Calculated properties

- Zn2AsI (I-42d), (102) slab: r²SCAN specific surface energy 0.4 J/m²
- GaSbO4 (P21/c), temperature: 300, mass of: Ga, mass: 121.8: Boltzmann equation in r²SCAN, with Ga's mass set to 121.8 orientation-averaged phonon thermal conductivity at 300 K from the Boltzmann transport equation using r²SCAN and a modified mass for one element 18.71 W/mK, largest eigenvalue of κ_lat (r2SCAN, phonon BTE, T = 300 K, one element's mass altered) 25.19 W/mK, smallest principal component of the lattice thermal conductivity tensor at 300 K from the Boltzmann transport equation with r²SCAN and a modified mass for one element 15.27 W/mK, ratio of maximum to minimum directional lattice thermal conductivity at 300 K from the Boltzmann transport equation with r2SCAN and an altered atomic mass for one element 1.65, direction-averaged κ_L at 300 K without isotope scattering (r2SCAN phonon BTE, modified atomic mass for one element) 19.00 W/mK, mean phonon Γ/ω at 300 K (r2SCAN BTE, atomic mass of one species altered) 1.02 %
- CrO(PO4) (Pnma), (001) slab: r²SCAN+rVV10 specific surface energy 0.8 J/m²
- gamma-LiBO2, (110) slab: r²SCAN ionization energy 6.8 eV
- Sc5Ge4 (Pnma), (100) slab: GGA-PBEsol E_vac − E_F 3.6 eV
- YMgO (Cmce): r²SCAN ΔR between polarizations at 555 nm 41 points
- BaYCuTe3 (Cmcm): r²SCAN+rVV10 incompressibility 42 GPa
- Rb2Pd3S4 (Fmmm): HSE06, on the structure from r²SCAN+rVV10 HSE06 electronic dielectric constant 5.64
- NbCo2B (Pnma): r²SCAN volume per atom 11 Å³ per atom
- TaCr2 (P63/mmc): r²SCAN formation energy per atom 0.1 eV/atom; vs experiment: TaCr2 (Fd-3m): formation enthalpy = -26.99 kJ/mol (298 K, heat capacity combined with earlier thermochemical measurements)
- Mg3Nb6O11 (P-3m1): r²SCAN+U incompressibility 197 GPa
- Sc7In3 (Cmmm): r²SCAN+rVV10 volume per atom 23 Å³ per atom
- orthorhombic RbCaF3: G0W0 with spin-orbit coupling theoretical electronic band gap 11.1 eV; vs experiment: RbCaF3 (Pm-3m): band gap = 10.9 eV
- Mg2ZnSe2S (Cmc21): AMSET without the carriers' screening of phonons (r²SCAN's bands fitted to HSE06's, with spin-orbit coupling) μ_e (AMSET, 600 K) 62 cm²/Vs, peak n-type thermoelectric power factor S²σ at 600 K from AMSET 3.2 μW/(cm K²), n-type Seebeck coefficient S (10¹⁹ cm⁻³, 600 K, AMSET) -194 μV K⁻¹, ZT at optimal n-type doping (T = 600 K, assumed κ_L) 0.16, AMSET electron mobility along the second-best axis at 600 K 61 cm²/Vs, electron POP scattering rate at 600 K (undoped crystal) 121.1 per ps
- ordered In1.5Al0.5O3 (R-3): PBEsol, with HSE06's band energies acoustic-phonon contribution to the hole resistivity, to the nearest 5% 5 %, hole transport relaxation time τ_h 6 fs, μ_p ∥ c (uniaxial crystal) 3 cm²/Vs, mobility of holes along the most favourable axis, computed using full matrix elements 3 cm²/Vs, p-type Seebeck coefficient magnitude predicted by that model for 10¹⁸ carriers/cm³ 730 μV K⁻¹, valence-band DOS mass m*_DOS based on HSE06 band energies 11.70 m₀
- Fe6Ga5 (C2/m): r²SCAN middle principal plasma frequency normalised by the highest 0.98, solar absorptance of a flat surface 40 %, visible light transmittance of a film 10 nm thick 22 %, negative of the ratio of the real to the imaginary part of the permittivity at 633 nm 0.08, R(633 nm) 57 %, ΔR between polarizations at 633 nm 4 points
- Sr2NiSi3 (P-62m): r²SCAN volume per atom 22 Å³ per atom
- Ca3Bi2Te6 (R-3m): strained cells' stresses (r²SCAN+rVV10) longitudinal elastic constant supplied to AMSET 62 GPa
- La2Ni4CuSb3 (P-4m2), (112) slab, non-spin-polarized: r²SCAN E_vac − E_F 3.9 eV
- ordered Sc0.5Al0.5N (Pna21): r²SCAN mass density 3.42 g/cm^3, formation energy with respect to competing phases 177 meV atom⁻¹, cohesion energy 6.03 eV/atom
- YCuTe2 (P2/m): r²SCAN net spin moment 0.0 μB per atom
- CsAuCd2 (R3m): the bands' velocities (r²SCAN, with PBEsol's spin-orbit correction) r2SCAN plasma frequency 4.42 eV
- Sr2Pd2Ge (Fdd2): Meep, on r²SCAN extinction ratio of the wire grid at 248 nm 17.8 dB, pass-axis transmittance of the wire grid at 248 nm 41 %
- Na2Co12Si7 (P-6): r²SCAN net spin moment 0.0 μB per atom